Simulation summary

PBEsol predicts that neutral antisite Ge on the As sublattice in a sheet of GeAsSe (24-atom simulation cell) has an EA of 4.94 eV.
HSE06@PBE predicts that the (0001) surface plane of beta-Ge<sub>3</sub>N<sub>4</sub> (space group P6<sub>3</sub>/m, no. 176) (d<sub>slab</sub> = 6.2 Å) has an EA of 4.65 eV.
PBE gives the (11-20) surface plane of GaAlNAs (space group P3m1, no. 156) (d<sub>slab</sub> = 5.3 Å) an EA of 4.45 eV.
PBE predicts that the (010) surface of HfZrO4 (space group P21/m) (5.4 Å film) has an EA of 2.67 eV.
HSE06 predicts that a 2D form of BN (space group P-6m2, no. 187) (1-layer) has an EA of 1.00 eV. In experiments on BN (cubic, F-43m), the electron affinity is -0.3 eV.
LAK gives the (110) surface plane of LiSi<sub>2</sub>N<sub>3</sub> (space group Cmc2<sub>1</sub>, no. 36) (d<sub>slab</sub> = 13.8 Å) an EA of 1.48 eV.
rVV10 predicts that a 2D form of SnBiSbTe<sub>4</sub> (space group C2/m, no. 12) (1-layer) (remark: doubtful) has an EA of 4.48 eV.
SCAN predicts that the (110) surface of diamond-cubic Ge (space group Fd-3m) (4.0 Å film, hydrogen-capped) has an EA of 3.03 eV.
r2SCAN gives a 2D form of beta-InSe (thickness of 3 layers) an EA of 4.52 eV. When InSe (layered, R3m) is measured, the electron affinity is 4.45 eV (few layers).
PBE gives the (100) surface plane of SrCaTi<sub>2</sub>O<sub>6</sub> (space group I-42m, no. 121) (d<sub>slab</sub> = 10.9 Å) an EA of 3.57 eV.
PBEsol gives the (11-20) surface plane of InGaZnO<sub>4</sub> (space group R3m, no. 160) (d<sub>slab</sub> = 8.3 Å) an EA of 4.69 eV.
PBE+D3(BJ) predicts that the (100) surface plane of KC (space group Immm, no. 71) (d<sub>slab</sub> = 7.0 Å) has an EA of 1.05 eV.
SCAN gives the (110) surface plane of zinc-blende AlP (d<sub>slab</sub> = 13.5 Å) an EA of 4.55 eV.
PBEsol gives a 2D form of GaSe (with -0.8% equibiaxial strain applied in the sheet plane) an EA of 3.63 eV.
LDA gives the (110) surface of Sc2InN3 (space group I4/mmm) (9.2 Å film) an EA of 3.27 eV.
PBE gives the (110) surface plane of zinc-blende CuBr (d<sub>slab</sub> = 4.0 Å) an EA of 3.28 eV.
RPBE gives the (110) surface of LiI (space group Fm-3m) (4.2 Å film) an EA of 1.98 eV. Experimentally, LiI (Fm-3m) has an electron affinity of 1.4 eV.
PBEsol predicts that the (0001) surface plane of lonsdaleite (C) (d<sub>slab</sub> = 14.6 Å, hydrogen termination) has an EA of 0.77 eV.
HSE06 predicts that the (11-20) surface of ScGaN2 (space group P3m1) (8.5 Å film) has an EA of 2.18 eV.
r2SCAN gives the (110) surface of chalcopyrite MgSiAs2 (space group I-42d) (4.2 Å film) an EA of 4.23 eV.
LAK predicts that the (110) surface plane of AlN (space group F-43m, no. 216) (d<sub>slab</sub> = 6.2 Å) has an EA of 2.92 eV. As measured, AlN (P63mc) has an electron affinity of 1.9 eV.
optB88-vdW predicts that the (010) surface plane of Sc<sub>5</sub>InN<sub>6</sub> (space group C2/m, no. 12) (d<sub>slab</sub> = 14.5 Å) has an EA of 3.38 eV.
HSE06 gives a 2D form of Tl<sub>2</sub>Ti<sub>2</sub>AsPSe<sub>10</sub> (space group Cm, no. 8) (thickness of 2 layers) an EA of 4.51 eV.
PBEsol gives the (11-20) surface of rhombohedral Al4C3 (space group R-3m) (8.3 Å film) an EA of 3.86 eV.
PBE0@PBE gives a sheet of Bi2Sb2SeTe5 an EA of 4.10 eV.
PBE predicts that the (010) surface plane of P<sub>2</sub>Te<sub>3</sub> (space group Pnma, no. 62) (d<sub>slab</sub> = 3.8 Å) has an EA of 3.78 eV.
PBE+D4 predicts that a 2D form of Bi<sub>2</sub>SbAsSeTe<sub>5</sub> (space group Pm, no. 6) (thickness of 2 layers) (remark: doubtful) has an EA of 4.56 eV.
LDA predicts that the (110) surface plane of InGa<sub>2</sub>P<sub>3</sub> (space group Cmc2<sub>1</sub>, no. 36) (d<sub>slab</sub> = 11.6 Å) has an EA of 4.06 eV.
PBEsol predicts that the (010) surface of Bi4S3Te3 (space group Cm) (8.4 Å film) has an EA of 4.01 eV.
PBE+D4 gives the (110) surface plane of chalcopyrite CuInSe<sub>2</sub> (space group I-42d, no. 122) (d<sub>slab</sub> = 8.3 Å) an EA of 4.37 eV. In experiments on CuInSe2 (chalcopyrite, I-42d), the electron affinity is 4.6 eV (300 K).
PBEsol predicts that the (001) surface plane of B-Ta<sub>2</sub>O<sub>5</sub> (d<sub>slab</sub> = 13.4 Å) has an EA of 5.76 eV. Experiment gives Ta2O5 (phase not stated) an electron affinity of 3.3 eV.
revTPSS gives a 2D form of ordered GaTe<sub>0.5</sub>Se<sub>0.5</sub> (space group P6<sub>3</sub>mc, no. 186) (thickness of 3 layers) (remark: doubtful) an EA of 3.76 eV.